Simulation summary

1. perovskite potassium trifluoronickelate, Au atom occupying a Ni lattice site, 1 out of 6: DFT-PBEsol calculated HOMO-LUMO energy gap ΔEHL 0.042 eV
2. ordered Cd0.75Hg0.25Te in R3m, Cl atom occupying a Te lattice site (site 4 of 4), 1 out of 16: DFT-PBEsol calculated HOMO-LUMO energy gap ΔEHL 0.000 eV
3. titanium orthosilicate (TiSiO4) in Pmn21, As atom occupying an O lattice site (next to 1 Si and 2 Ti), dopant: As, 12.5%: DFT (LDA) (remark: doubtful: the moment doesn't fit the electron count, so bands are partly filled on this k-mesh) calculated HOMO-LUMO energy gap ΔEHL 0.000 eV
4. ordered Hg0.4Zn0.6S0.4Te0.6 in Cm: DFT (LDA) calculated HOMO-LUMO energy gap ΔEHL 0.000 eV
5. CdHgSeTe in P3m1, neutral Hg-on-Se antisite, 36-atom cell: DFT (LDA) calculated HOMO-LUMO energy gap ΔEHL 0.000 eV
6. ordered In0.25Ga0.5Al0.25Sb in P3m1, As atom occupying a Sb lattice site (next to 3 Al and 1 Ga), 1 out of 16: DFT-PBE calculated HOMO-LUMO energy gap ΔEHL 0.000 eV
7. GeSi3 in Cm, As substituting for Ge (site 2 of 2), 25% As: WC calculated HOMO-LUMO energy gap ΔEHL 0.000 eV
8. HfZrN2O in Cm, neutral missing Hf atom (site 1 of 3), calculated in a cell of 30 atoms: HSE06@PBE calculated HOMO-LUMO energy gap ΔEHL 1.520 eV
9. Si3CGe2 in P3m1: PW91 calculated HOMO-LUMO energy gap ΔEHL 0.000 eV
10. molybdenum(IV) selenide (MoSe2), neutral Se on the Mo site in a sheet, calculated in a cell of 36 atoms: DFT-HSE06 calculated HOMO-LUMO energy gap ΔEHL 0.695 eV
11. Ga4TeSe3 in P3m1, neutral Se vacancy (site 2 of 3), 32-atom cell: rev-vdW-DF2 calculated HOMO-LUMO energy gap ΔEHL 0.261 eV
12. Nb2AsP in Pc: DFT-r2SCAN calculated HOMO-LUMO energy gap ΔEHL 0.000 eV
13. SiGe in R-3m, under -1% of biaxial strain in the (0001) plane ({111} on the underlying cubic axes): GFN1-xTB (tight binding) calculated HOMO-LUMO energy gap ΔEHL 0.000 eV
14. cobalt(II) aluminate spinel: HSEsol calculated HOMO-LUMO energy gap ΔEHL 4.871 eV, maximum spin magnetic moment on a single atom 2.661 μ_B [measured: ordered moment 1.9 μB (spinel, for Co, 3 K, neutron powder diffraction)]
15. TaNbO5 in Pmc21, N atom occupying an O lattice site (site 1 of 5), dopant: N, 10%: HSE06@PBE calculated HOMO-LUMO energy gap ΔEHL 1.457 eV, total spin moment per cell 1 μ_B, maximum spin magnetic moment on a single atom 0.284 μ_B
16. InGa2NAs2 in P3m1: DFT-PBEsol calculated HOMO-LUMO energy gap ΔEHL 0.000 eV